DFT results

* BaB2O4 (Pbcn): r²SCAN average volume per atom 14.1 Å³/atom [measured: BaB2O4 (R3c): volume = 13.92 Å³/atom (323 K, diffraction)]